Simulation summary

MACE-MPA-0 (machine-learned potential) predicts that a neutral lattice vacancy (VTi) (14-fold site) in hexagonal titanium (Ti) [P6/mmm] (pure-element reservoirs, 36-atom supercell) has a defect formation energy of 2.96 eV.
r2SCAN+D3(BJ) predicts that a two-dimensional structure of monoclinic ordered HfS0.5Se1.5 [Pm] (thickness of 2 layers) has an energy of cleavage of 0.34 J/m².
r2SCAN predicts that neutral O at an interstitial site (O_i) in rhombohedral ordered MgS0.5Se0.5 [R3m] (pure-element reservoirs, 32-atom supercell) has a defect formation energy of -0.63 eV.
PBE gives rhombohedral ordered Ga0.25Al0.75Sb [R3m] an average volume per atom of 30.2 Å3/atom.
PBE gives orthorhombic Al3CuPtTi [Amm2] an average volume per atom of 14.8 Å3/atom.
PBEsol predicts that cubic vanadium(III) nitride (VN) [Fm-3m] has a computed band gap E_g of 0.00 eV. Experimentally, VN (Fm-3m) has a band gap of 0 eV (NaCl type, a metal, no gap).
PBE predicts that monoclinic ordered In0.5Al0.25Ga0.25P0.75As0.25 [Cm] has a polycrystalline transverse sound velocity of 2.946 km/s and an elastic Debye temperature θ_D of 337.2 K.
PET-MAD-S 1.6 (machine-learned potential) predicts that a neutral Cu vacancy (site 1 of 2) in kesterite Cu2ZnSnSe4 [I-4] (32-atom cell, from the pure elements) has a defect formation energy of 0.37 eV.
WC gives m-hafnium(IV) oxide(010) surface (10.3 Å slab) an ionization potential of 3.62 eV.
r2SCAN+D3(BJ) predicts that monoclinic HfS5SeSn2 [Cm] has an average layer-to-layer distance of 6.015 Å.
PBE+D3(BJ) gives tetragonal palladium diarsenide (PdAs2) [I4/mmm] an average volume per atom of 17.0 Å3/atom. Experiment gives PdAs2 (Pa-3) a volume of 17.81 Å³/atom (diffraction).
SevenNet-l3i5 (machine-learned potential) gives tetragonal AsFeSY(100) surface [P4/nmm] (6.7 Å slab) a surface energy γ of -0.10 J/m².
HSE06 gives a two-dimensional structure of S6Sn2Zr an ionization potential of 7.28 eV.
PBE predicts that B31 nickel monosilicide(010) surface (8.5 Å slab) has an avg. NN distance r_NN of 2.268 Å, a slab thickness between the outermost nuclei of 6.647 Å and a minimum distance between any two atoms of 2.249 Å.
PBEsol predicts that the (010) surface of HfTi [Cm] (7.6 Å film) has an electronic density of states near the Fermi level (within about 0.2 eV) of 1.118 states/eV per atom.
LDA predicts that scrutinyite-type tin(IV) oxide(001) surface (10.5 Å slab) has a CBM depth below vacuum of 7.01 eV. When SnO2 (phase not stated) is measured, the electron affinity is 4.3 eV (conduction band minimum relative to vacuum).
r2SCAN gives a vanadium-for-Ge substitution in rhombohedral GeLiNaO6Te [R3] (sublattice concentration 1/4) (remark: doubtful: two programs disagree under PBEsol) an energy of substitution of -2.25 eV.
B3LYP gives trigonal ordered Ga0.25Al0.75N [P3m1] (+3% biaxial strain in the (0001) plane) a computed largest spacing between adjacent energy levels near the Fermi level of 4.831 eV and a computed ε(lowest unoccupied) − ε(highest occupied) of 4.831 eV. Experiment gives Ga0.25Al0.75N (alloy, wurtzite, P63mc) a band gap of 5.25 eV (film, 300 K, deep-UV photoluminescence).
PBE predicts that orthorhombic Al2Ni(001) surface [Immm] (8.0 Å slab) has an electronic density of states near the Fermi level (within about 0.2 eV) of 0.558 states/eV per atom.
r2SCAN+D3(BJ)-ATM gives orthorhombic AlAs3Ga2 [Imm2] an average volume per atom of 22.5 Å3/atom.
PBEsol predicts that rhombohedral ordered Mg0.5Zn0.5Se(11-20) surface [R3m] (12.2 Å slab) has an avg. NN distance r_NN of 2.445 Å, a slab thickness between the outermost nuclei of 10.80 Å and a minimum distance between any two atoms of 2.371 Å.
HSE06@PBE predicts that trigonal AlAsIn2P2 [P3m1] has a computed smallest direct gap of 1.498 eV.
SevenNet-l3i5 (machine-learned potential) gives a N-for-O substitution (NO) (next to 2 Ir and 1 Ti) in orthorhombic Ir2NbO8Ti [Cmmm] (sublattice concentration 1/16) an energy of substitution of 2.71 eV.
SCAN gives monoclinic ordered TaS0.5Se1.5 [Pm] (remark: doubtful: it includes the strain energy of another functional's geometry) a formation energy from the elements of -0.92 eV per atom.
LDA gives rhombohedral CSi4(11-20) surface [R3m] (5.2 Å slab) (remark: doubtful: it includes the strain energy of another functional's geometry) a surface energy γ of 1.18 J/m².
r2SCAN predicts that TaVNb4N6 [P-62m] has a formation energy from the elements of -1.35 eV per atom.
PBE gives N substituting for O in marcasite LiO2 [Pnnm] (1 in 16) an energy of substitution of 0.81 eV.
r2SCAN gives a neutral Ni vacancy in CoNiSi4 [P4/mmm] (24-atom cell, from the pure elements) a defect formation energy of 2.86 eV.
PBE+D3(BJ) predicts that MoReS3Se [P3m1] (under -3% of biaxial strain in the (0001) plane) has a unit-cell parameter a of 3.041 Å and a lattice parameter c of 12.62 Å.
r2SCAN gives a (110) thin film of aluminium arsenide (AlAs) (t ≈ 12 Å, outermost As atoms replaced with P) an ionization potential of 5.63 eV.
SevenNet-l3i5 (machine-learned potential) gives C substituting for N (4-fold site) in AlBN2 [Pm] (1 in 16) (remark: doubtful) an energy of substitution of 2.93 eV.
PBE predicts that a Li-for-Ag substitution (LiAg) in tetragonal AgAl4Ni2Ru [P4/mmm] (sublattice concentration 1/4) has an electronic density of states near the Fermi level (within about 0.4 eV) of 0.434 states/eV per atom.